Calculated properties

| compound | symmetry | system | expt. | method | remark | result |
|---|---|---|---|---|---|---|
| tetragonal Sc8Zr2ZnIn | #139 | - | - | r2SCAN | - | density of states within about 0.4 eV of the Fermi level 1.237 states/eV per atom |
| trigonal ZrTi2Os3 | #164 | - | - | LDA | - | density of states within about 0.4 eV of the Fermi level 0.247 states/eV per atom; energy of mixing from TiOs and ZrOs in the Pm-3m structure 50.66 meV/atom |
| monoclinic Sn4Se3S3 | #10 | - | - | HSE06 | - | density of states within about 0.4 eV of the Fermi level 0.306 states/eV per atom |
| tetragonal W2Ru6Al3Ga | #107 | - | - | r2SCAN | - | density of states within about 0.4 eV of the Fermi level 0.494 states/eV per atom |
| cubic CoNi3Si8 | #221 | -2.25% uniaxial strain along [110], other dimensions held | - | r2SCAN | - | density of states within about 0.4 eV of the Fermi level 0.132 states/eV per atom; energy relative to the unstrained cell 6.340 meV/atom; uniaxial stress, positive in tension -7.401 GPa |
| monoclinic Ba2MgInAu4Zn4 | #12 | - | - | r2SCAN | - | density of states within about 0.4 eV of the Fermi level 0.408 states/eV per atom |
| orthorhombic TaNi2Al | #71 | - | - | r2SCAN | - | density of states within about 0.4 eV of the Fermi level 0.582 states/eV per atom; highest zone-centre vibration of the computed cell 319.1 cm⁻¹ |
| SrCu2Al | C2/m | - | - | HISS+SOC | doubtful: the k-mesh, or the interpolation on it, may be too coarse | density of states within about 0.4 eV of the Fermi level 0.420 states/eV per atom |
| monoclinic Zr2GaN | #12 | - | - | r2SCAN+D3(BJ)-ATM+SOC | - | density of states within about 0.4 eV of the Fermi level 0.364 states/eV per atom |
| Hf2ZrTi3N6 | C2/m | at 12 GPa | - | r2SCAN | - | density of states within about 0.4 eV of the Fermi level 0.364 states/eV per atom |
| monoclinic wolframite-type copper tungstate | - | - | CuWO4 (P-1): ordered moment = 0.67 μB (for Cu) | vdW-DF-cx | not the ground state; doubtful: the run may have ended in a false, metastable or unconverged electronic or spin state | density of states within about 0.4 eV of the Fermi level 0.446 states/eV per atom; largest spin moment on one atom 0.000 μB |
| rhombohedral SiGe7 | #146 | - | - | TPSS | - | density of states within about 0.4 eV of the Fermi level 0.219 states/eV per atom |
| Nb5Si | Cmmm | - | - | vdW-DF3-opt1 | - | density of states within about 0.4 eV of the Fermi level 0.880 states/eV per atom |
| hexagonal TaMo2C3 | #187 | - | - | WC | - | density of states within about 0.4 eV of the Fermi level 0.399 states/eV per atom |
| orthorhombic lanthanum dicarbide | #69 | - | - | TPSS | - | density of states within about 0.4 eV of the Fermi level 0.340 states/eV per atom |
| cubic Ru3Rh | #221 | - | - | PBEsol | - | density of states within about 0.4 eV of the Fermi level 1.029 states/eV per atom; shear modulus (Hill average) 217.4 GPa; Young's modulus (Hill average) 536.2 GPa; highest zone-centre vibration of the computed cell 187.8 cm⁻¹; energy of mixing from Rh and Ru in the Fm-3m structure -11.69 meV/atom; Poisson's ratio (Hill average) 0.233 |